Simulation summary

- ordered Ga$_{1.5}$Al$_{0.5}$O$_{3}$ in R3, No. 146, (0001) in-plane biaxial strain of +2%: GW (G0W0 from PBE) calculated direct band gap 4.497 eV [measured: Ga1.5Al0.5O3 (alloy, monoclinic beta, C2/m): band gap 5.15 eV (film, XPS energy loss onset)]
- cubic perovskite lanthanum aluminate, -3% axial strain in the [111] direction: PBEsol calculated direct band gap 3.304 eV [measured: unstrained LaAlO3 (perovskite, R-3c): band gap 5.6 eV]